DFT results

Formula	Space group	Case	Method	Remark	Result	measured
Bi₂Te₃	-	Bi-site Zn in a sheet, x_Zn = 12.5%	r2SCAN meta-GGA	doubtful: the moment doesn't fit the electron count, so bands are partly filled on this k-mesh	net spin moment of the cell 0.774 μB; largest spin moment on one atom 0.070 μB	-
tetragonal FePtGa₂	P4/mmm	(110) facet, 4.2 Å thick film	PW91	doubtful: it includes the strain energy of another functional's geometry	surface energy 1.21 J/m2	-
trigonal Ga₃PAs₂	P3m1	neutral O interstitial, 24-atom supercell under -0.75% (0001) biaxial strain ({111} of the parent cubic lattice), pure-element chemical potentials	DFT (PBEsol)	doubtful: it includes the strain energy of another functional's geometry	defect formation energy -1.71 eV	-
orthorhombic Cd₂Hg₃SeTe₄	Imm2	-	DFT (PBEsol)	-	calculated band gap 0.00 eV	-
tetragonal Au₃In	I4/mmm	-	PET-OMAD-S (machine-learned potential)	-	energy of formation -0.12 eV/atom	-
trigonal NaAg₂Br₂I	P3m1	neutral I vacancy, periodic cell with 24 atoms	DFT (PBEsol)	doubtful: the moment doesn't fit the electron count, so bands are partly filled on this k-mesh	net spin moment of the cell 0.554 μB; largest spin moment on one atom 0.049 μB	-
orthorhombic NbTi₃O₈	Cmmm	neutral O vacancy (site 3 of 3), periodic cell with 24 atoms	BLYP	-	density of states within about 0.4 eV of the Fermi level 0.466 states/eV per atom	-
orthorhombic CoNiSi₂	Pmc2₁	-	DFT (PBE)	-	energy of formation -0.53 eV/atom	-
tetragonal Ti₃Pd₅	P4/mmm	(110) facet, 7.0 Å thick film	r2SCAN meta-GGA	-	work function 4.40 eV	-
orthorhombic RbAuSe	Cmcm	neutral Rb vacancy, biaxially strained by +1.5% in the (001) plane, supercell of 24 atoms, pure-element chemical potentials	SevenNet-0 (machine-learned potential)	doubtful: it relaxed to a cell whose proportions differ from the given one's by over 8%	defect formation energy 1.83 eV	-
trigonal CuZnO₂	P3m1	Zn-site Ga, x_Ga = 25%	r2SCAN meta-GGA	-	density of states within about 0.4 eV of the Fermi level 0.527 states/eV per atom	-
tetragonal ScNi₂Si₂	I4/mmm	neutral Si-on-Ni antisite, periodic cell with 25 atoms	r2SCAN meta-GGA	-	density of states within about 0.4 eV of the Fermi level 0.491 states/eV per atom	-
rhombohedral NiO	R3̄m	Ni-site Cu, substituted fraction x = 1/14	DFT (PBE)	-	net spin moment of the cell 1 μB; largest spin moment on one atom 1.335 μB	-
rhombohedral CdCl₂	R3̄m	freestanding sheet, number of layers: 1	r2SCAN+D3(BJ)	-	calculated band gap 4.68 eV	bulk CdCl2 (R-3m): band gap = 6.4 eV (single crystal, near-normal-incidence reflectance)
argutite (GeO₂)	-	(110) facet, 6.3 Å thick film	revPBE+D3	-	electron affinity 6.09 eV	-
rock-salt NbC	-	-	DFT (PBE)	-	energy of formation -0.64 eV/atom	formation enthalpy = -33.6 kcal/mol, or -0.729 eV/atom (cubic)